Calculated properties

HfSiGe2O8 in Cmmm
functional: DFT-LDA
mean electron mass: 0.35 electron masses

Mg2Cd2Se3S in P1
functional: hybrid DFT (HSE06)
calculated band gap: 2.37 eV

HfCoGe2Si2 in R3m
functional: SCAN+rVV10
energy of formation: -0.30 eV per atom

LiZrRhSi in F-43m
functional: DFT (PBEsol)
energy of formation: -0.83 eV per atom

AgScS2 in P-4m2
functional: MACE-MPA-0+D3(BJ) (machine-learned potential)
lowest optical phonon at the zone centre (negative if imaginary): 18.25 cm⁻¹

Au3Cu5 in Cmmm, (001) in-plane biaxial strain of +1.2%
functional: EAM (force field)
lowest optical phonon at the zone centre (negative if imaginary): 70.30 cm⁻¹

NbVAu8 in Cmmm
functional: hybrid DFT (HSE06)
net moment: 0.12 μB per atom

Ga2In2AlN5 in R-3m
functional: hybrid DFT (HSE06)
lowest optical phonon at the zone centre (negative if imaginary): 87.11 cm⁻¹

ZrSn3S3Se5 in P3m1
functional: rev-vdW-DF2
remark: doubtful: it includes the strain energy of another functional's geometry
energy of formation: -0.63 eV per atom

Sn3SiGe4 in Cm, -1.5% strain applied along the [001] axis
functional: DFT (PBEsol)
remark: without LO-TO splitting
top optical phonon: 333 cm⁻¹

Zn3HgS4 in Amm2
functional: DFT (r2SCAN)
mean distance from Hg to its 4 nearest neighbours: 2.531 Å

Cu2InGaSe2Te2 in C2, (001)-plane biaxial strain: +3%, cell clamped out of plane
functional: hybrid DFT (HSE06)
calculated band gap: 0.83 eV

KPd2P2 in I4/mmm
functional: rVV10
volume: 21.5 Å³ per atom

Y2IrIn in P4/mmm
functional: BLYP
density of states within about 0.2 eV of the Fermi level: 0.605 states/eV per atom

Sc6AlGaSi4 in C2/m, +1.6% biaxial strain in the (001) plane
functional: r²SCAN+SOC
calculated band gap: 0.00 eV

KLaTe2 in R-3m
functional: rev-vdW-DF2
volume: 38.3 Å³ per atom
observed: volume = 38.36 Å³/atom (diffraction)